DFT results

1. monoclinic Mn6ZnSn (Pm, no. 6): MACE-MPA-0 (machine-learned potential) (remark: doubtful; without LO-TO splitting) top zone-centre optical mode 217 1/cm
2. hexagonal UReB3 (P63/mmc, no. 194), +2.4% [11-20] uniaxial strain, lateral dimensions fixed: DFT-r2SCAN (remark: without LO-TO splitting) top zone-centre optical mode 923 1/cm
3. rhombohedral In7P6Sb (R3m, no. 160): PET-OMat-S (machine-learned potential) (remark: without LO-TO splitting) top zone-centre optical mode 314 1/cm
4. Pd5AuC2 (C2): MACE-MPA-0 (machine-learned potential) (remark: without LO-TO splitting) top zone-centre optical mode 406 1/cm
5. tetragonal dimagnesium silicate (Mg2SiO4) (I-42d, no. 122): DFT-PBEsol (remark: without LO-TO splitting) top zone-centre optical mode 935 1/cm; vs measured: Mg2SiO4 (spinel, Fd-3m): highest zone-centre phonon = 837 cm⁻¹ (powder, micro-Raman)
6. tetragonal BeHgSn2As4 (I-4, no. 82): PET-MAD-S 1.6 (machine-learned potential) (remark: without LO-TO splitting) top zone-centre optical mode 483 1/cm
7. trigonal HfV3Ga2C2 (P3m1, no. 156): PET-OMAD-S (machine-learned potential) (remark: without LO-TO splitting) top zone-centre optical mode 705 1/cm
8. rhombohedral ordered Cd0.5Zn0.5Te (R3m, no. 160), -3% (0001) biaxial strain: bond-order (force field) (remark: without LO-TO splitting) top zone-centre optical mode 237 1/cm
9. β-InSe (P63/mmc), at 0.5 GPa: rev-vdW-DF2 (remark: without LO-TO splitting) top zone-centre optical mode 221 1/cm; vs measured: InSe (P63/mmc) at ambient pressure: highest zone-centre phonon = 227 cm⁻¹ (micro-Raman at room temperature)
10. CaRuFeP2 (I-4m2): MACE-MPA-0 (machine-learned potential) (remark: without LO-TO splitting) top zone-centre optical mode 340 1/cm
11. Zn3Cd5Se4Te4 (Cm): Stillinger-Weber (force field) (remark: without LO-TO splitting) top zone-centre optical mode 298 1/cm
12. tetragonal CdPb4S3Se2 (I4/mmm, no. 139): DFT-PBEsol (remark: without LO-TO splitting) top zone-centre optical mode 277 1/cm
13. Ca2CoPO6 (Fm-3m): DFT-PBEsol (remark: without LO-TO splitting) top zone-centre optical mode 843 1/cm
14. orthorhombic Sc6Ni2Ru3 (Immm, no. 71): SevenNet-l3i5 (machine-learned potential) (remark: without LO-TO splitting) top zone-centre optical mode 261 1/cm
15. hexagonal TiWInC (P63mc, no. 186): DFT-HSE06 (remark: without LO-TO splitting) top zone-centre optical mode 697 1/cm
16. tetragonal Sr2Ca2AsBiO (I4mm, no. 107): SevenNet-0+D3(BJ) (machine-learned potential) (remark: without LO-TO splitting) top zone-centre optical mode 257 1/cm